Computed values

When perovskite potassium trifluorozincate (space group Pm-3m, No. 221) (+2% uniaxial strain along [001]) is calculated with GGA-PBE, the one-third of the trace of the high-frequency dielectric tensor is 2.368, the n_avg (long-wavelength limit, mean over directions) is 1.539 and the refractive index difference ne − no is 0.001. Experiment gives unstrained KZnF3 (Pm-3m) an electronic permittivity of 2.17 (single crystal, infrared reflectivity at room temperature) and a refractive index of 1.53 (at 589 nm).
When alpha-lithium nitride (+1% biaxial strain in the (0001) plane) is calculated with GGA-PBE (remark: doubtful), the one-third of the trace of the high-frequency dielectric tensor is 5.869 and the n_avg (long-wavelength limit, mean over directions) is 2.423. Experimentally, unstrained Li3N (P6/mmm) has a refractive index of 2.12 (at 589 nm).
We ran PBE+D3(BJ) on ScAgI4 (space group P2/m) (remark: doubtful) and found that its one-third of the trace of the high-frequency dielectric tensor is 6.133 and its n_avg (long-wavelength limit, mean over directions) is 2.477.
We ran r²SCAN+D3(BJ)-ATM on NaBiZr2O6 (space group R3, No. 146) and found that its one-third of the trace of the high-frequency dielectric tensor is 4.765, its n_avg (long-wavelength limit, mean over directions) is 2.183 and its refractive index difference ne − no is -0.100.
When Mg2GeSiO6 (space group Cc, No. 9) is calculated with RPBE, the one-third of the trace of the high-frequency dielectric tensor is 2.924 and the n_avg (long-wavelength limit, mean over directions) is 1.710.
We ran GGA-PBEsol on Sr2ZnN2 (space group I4/mmm) (remark: doubtful) and found that its one-third of the trace of the high-frequency dielectric tensor is 6.484 and its n_avg (long-wavelength limit, mean over directions) is 2.546.
We ran PBE+D2 on wurtzite AlN (space group P63mc) and found that its one-third of the trace of the high-frequency dielectric tensor is 4.523. In the lab, it shows an electronic permittivity of 4.6.
We ran GGA-PBE on Y3GaN4 (space group P3m1, No. 156) (at 8 GPa) (remark: doubtful) and found that its one-third of the trace of the high-frequency dielectric tensor is 7.515 and its n_avg (long-wavelength limit, mean over directions) is 2.741.
When Li2TaNbS6 (space group R3, No. 146) (-2% biaxial strain in the (0001) plane) is calculated with GGA-PBE (remark: doubtful), the one-third of the trace of the high-frequency dielectric tensor is 14.71 and the n_avg (long-wavelength limit, mean over directions) is 3.835.
When Tl3AsS3 (space group R3m, No. 160) (+2% biaxial strain in the (11-20) plane, other dimensions held) is calculated with GGA-PBEsol (remark: doubtful), the one-third of the trace of the high-frequency dielectric tensor is 10.42 and the n_avg (long-wavelength limit, mean over directions) is 3.228.
When Cs3BrI2 (space group I4/mmm, No. 139) is calculated with GGA-PBE, the one-third of the trace of the high-frequency dielectric tensor is 2.767.
We ran PBE+D3(BJ) on PbHfN2 (space group P3m1, No. 156) (remark: doubtful) and found that its one-third of the trace of the high-frequency dielectric tensor is 7.296 and its n_avg (long-wavelength limit, mean over directions) is 2.701.
We ran r²SCAN+D3(BJ) on WSeTe (space group P-6m2) (-0.75% biaxial strain in the (0001) plane) (remark: doubtful) and found that its one-third of the trace of the high-frequency dielectric tensor is 13.64 and its n_avg (long-wavelength limit, mean over directions) is 3.694.
When Cs2TeI6 (cesium hexaiodotellurate) (space group Fm-3m, No. 225) is calculated with GGA-PBE, the one-third of the trace of the high-frequency dielectric tensor is 4.801, the n_avg (long-wavelength limit, mean over directions) is 2.191 and the refractive index difference ne − no is 0.000.
When HfO2 (hafnia) (space group P3121, No. 152) is calculated with r²SCAN+D3(BJ)-ATM, the one-third of the trace of the high-frequency dielectric tensor is 2.574, the n_avg (long-wavelength limit, mean over directions) is 1.604 and the refractive index difference ne − no is 0.019. In experiments on HfO2 (phase not stated), the electronic permittivity is 4 (refractive index squared) and the refractive index is 1.95 (infrared).
When B3 magnesia is calculated with DFT-LDA, the one-third of the trace of the high-frequency dielectric tensor is 3.006, the n_avg (long-wavelength limit, mean over directions) is 1.734 and the refractive index difference ne − no is 0.000. When MgO (Fm-3m) is measured, the electronic permittivity is 2.95 (table mostly at 300 K) and the refractive index is 1.74 (mean index).
We ran GGA-PBEsol on GeHf5N8 (space group F-43m) (remark: doubtful) and found that its one-third of the trace of the high-frequency dielectric tensor is 9.542 and its n_avg (long-wavelength limit, mean over directions) is 3.089.
When beta-Si3N4 (space group P63/m) (started as P63) is calculated with DFT-LDA, the one-third of the trace of the high-frequency dielectric tensor is 4.290, the n_avg (long-wavelength limit, mean over directions) is 2.071 and the refractive index difference ne − no is 0.019. When it is measured, the electronic permittivity is 4 and the refractive index is 2.05 (β, at 589 nm, least principal value).
We ran GGA-PBEsol on c-boron nitride (at 1.5 GPa) and found that its one-third of the trace of the high-frequency dielectric tensor is 4.628, its n_avg (long-wavelength limit, mean over directions) is 2.151 and its refractive index difference ne − no is 0.000. In experiments on BN (F-43m) at ambient pressure, the electronic permittivity is 4.5. In experiments on BN (cubic (zincblende), F-43m) at ambient pressure, the refractive index is 2.117 (at 589 nm, 300 K). In experiments on BN (hexagonal layered (hBN), P63/mmc) at ambient pressure, the size of the birefringence is 0.9 (single crystal, at 250 nm, optically negative, imaging spectroscopic ellipsometry).
We ran GGA-PBE on Hf2GeO6 (space group Immm, No. 71) (remark: doubtful) and found that its one-third of the trace of the high-frequency dielectric tensor is 6.290 and its n_avg (long-wavelength limit, mean over directions) is 2.508.
We ran GGA-PBEsol on HCdOCl (space group P63mc, No. 186) and found that its one-third of the trace of the high-frequency dielectric tensor is 3.584, its n_avg (long-wavelength limit, mean over directions) is 1.893 and its refractive index difference ne − no is -0.129.
We ran GGA-PBE on TlAu3O2 (space group P-3m1) (remark: doubtful) and found that its one-third of the trace of the high-frequency dielectric tensor is 8.570 and its n_avg (long-wavelength limit, mean over directions) is 2.928.
We ran GGA-PBE on beta-NaS (space group P63/mmc) (-1% uniaxial strain along [0001]) (remark: doubtful) and found that its one-third of the trace of the high-frequency dielectric tensor is 4.094 and its n_avg (long-wavelength limit, mean over directions) is 2.023.
We ran GGA-PBE on Zn3S2Se (space group P3m1) (+1.2% biaxial strain in the (11-20) plane) (remark: doubtful) and found that its one-third of the trace of the high-frequency dielectric tensor is 6.431 and its n_avg (long-wavelength limit, mean over directions) is 2.536.